{"compound": "tetragonal NbW2MoCo8", "space_group": "P-4m2", "system": "vanadium-for-tungsten substitution, site fraction 1/4", "method": "r2SCAN", "lattice parameter a [Å]": 4.724, "lattice parameter c [Å]": 6.690, "average distance from the dopant site to its 16 nearest neighbors [Å]": 2.800, "volumetric strain based on volume per atom [%]": -0.482}
{"compound": "tetragonal H4Pb2CuO4Cl2", "space_group": "P4mm", "method": "HSE06", "lattice parameter a [Å]": 5.897, "lattice parameter c [Å]": 5.590, "measured": "a = 5.88, c = 5.5 Å (diffraction)"}
{"compound": "CaPdSi", "space_group": "P21/c", "system": "Co substituting for Pd, 1 in 8", "method": "r2SCAN", "lattice parameter a [Å]": 5.928, "b lattice parameter [Å]": 5.800, "lattice parameter c [Å]": 7.670, "average distance from the dopant site to its 3 nearest neighbors [Å]": 2.241, "volumetric strain based on volume per atom [%]": -0.171}
{"compound": "fluorite-type platinum dialuminide", "system": "chromium-for-aluminum substitution (CrAl), site fraction 1/16", "method": "r2SCAN", "lattice parameter a [Å]": 5.910, "average distance from the dopant site to its 4 nearest neighbors [Å]": 2.588, "volumetric strain based on volume per atom [%]": 0.275}
{"compound": "trigonal GaAl5As3Sb3", "space_group": "P3m1", "system": "sulfur-for-arsenic substitution (SAs) (next to 1 Al and 3 Ga), site fraction 1/12", "method": "r2SCAN", "lattice parameter a [Å]": 4.210, "lattice parameter c [Å]": 20.45, "average distance from the dopant site to its 4 nearest neighbors [Å]": 2.521, "volumetric strain based on volume per atom [%]": 0.218}
{"compound": "monoclinic TiMoNi4Si9", "space_group": "Cm", "system": "copper-for-nickel substitution (CuNi) (site 4 of 4), site fraction 1/12", "method": "r2SCAN", "lattice parameter a [Å]": 6.563, "b lattice parameter [Å]": 3.788, "lattice parameter c [Å]": 17.09, "average distance from the dopant site to its 8 nearest neighbors [Å]": 2.397, "volumetric strain based on volume per atom [%]": 0.802}
{"compound": "In6CP2", "space_group": "P-1", "method": "r2SCAN", "lattice parameter a [Å]": 3.779, "b lattice parameter [Å]": 6.442, "lattice parameter c [Å]": 8.386, "calculated density [g/cm3]": 6.507, "average distance from each atom to its closest neighbor [Å]": 2.527, "mean separation ⟨d⟩ between phosphorus and its 6 closest neighbors [Å]": 2.709}
{"compound": "Cr", "space_group": "Pm-3n", "system": "Lu substituting for Cr (14-fold site), 12.5% Lu", "method": "r2SCAN", "lattice parameter a [Å]": 4.680, "average distance from the dopant site to its 14 nearest neighbors [Å]": 2.742}